Calculations on cubic double perovskite strontium chromium rhenium oxide (+2.4% biaxial strain parallel to (110)) with SevenNet-0 (machine-learned potential) yield a mean atomic volume of 12.7 A^3/atom.
With MACE-MPA-0 (machine-learned potential), we obtain for MnCrGa2 (space group Fm-3m) a mean atomic volume of 14.2 A^3/atom.
Calculations on lithium indium disulfide (space group P3m1) with GGA-PBEsol yield a mean atomic volume of 22.4 A^3/atom. In experiments on LiInS2 (Pna21), the volume is 22.43 Å³/atom (diffraction).
With GGA-PBEsol, we obtain for ZnCoSe₂ (space group Cm) a mean atomic volume of 20.7 A^3/atom.
Calculations on PbZrBa₂O₆ (space group Fm-3m) (at 5 GPa) with PET-OMAD-S+D3(BJ) (machine-learned potential) yield a mean atomic volume of 14.4 A^3/atom.
Calculations on Sn₂HfS₆ (space group C2/m) (at 1.5 GPa) with PET-OMat-S+D3(BJ) (machine-learned potential) yield a mean atomic volume of 21.4 A^3/atom.
Calculations on ideal beta-cristobalite germanium oxide (space group Fd-3m) with GGA-PBE yield a mean atomic volume of 21.3 A^3/atom. Measurements on GeO2 (P42/mnm) find a volume of 9.26 Å³/atom (diffraction).
Calculations on Cd₄S₂SeTe (space group Pm) (at 0.5 GPa) with Stillinger-Weber (force field) yield a mean atomic volume of 27.4 A^3/atom.
Calculations on TiPt2NiSi4 (space group Pm) (-1% biaxial strain in the (010) plane) with GGA-PBEsol yield a mean atomic volume of 14.3 A^3/atom.
With PET-OMAD-S (machine-learned potential), we obtain for cubic titanium disulphide (space group Fd-3m) (at 2 GPa) a mean atomic volume of 17.8 A^3/atom. In the lab, TiS2 (C2/m) at ambient pressure shows a volume of 39.12 Å³/atom (diffraction).
Calculations on sudovikovite (platinum(IV) selenide) with r2SCAN+rVV10 yield a mean atomic volume of 21.2 A^3/atom. As measured, it has a volume of 20.18 Å³/atom (diffraction).
Calculations on HfTiCN (space group P4/mmm) with GGA-PBEsol yield a mean atomic volume of 10.7 A^3/atom.
Calculations on LaB₂C₂ (space group P4/mbm) ([110] axis strained uniaxially by +0.5%) with PET-OMAD-S (machine-learned potential) yield a mean atomic volume of 11.5 A^3/atom. Measurements on unstrained LaB2C2 (P4/mbm) find a volume of 11.55 Å³/atom (diffraction).
With optB88-vdW, we obtain for AlTaSe4 (space group P-6m2) (at 1.5 GPa) a mean atomic volume of 21.7 A^3/atom.
With PET-OMAD-S (machine-learned potential), we obtain for MoWTaN₃ (space group P3m1) a mean atomic volume of 10.2 A^3/atom.
With r²SCAN, we obtain for In3GaP4 (space group R3m) a mean atomic volume of 24.4 A^3/atom.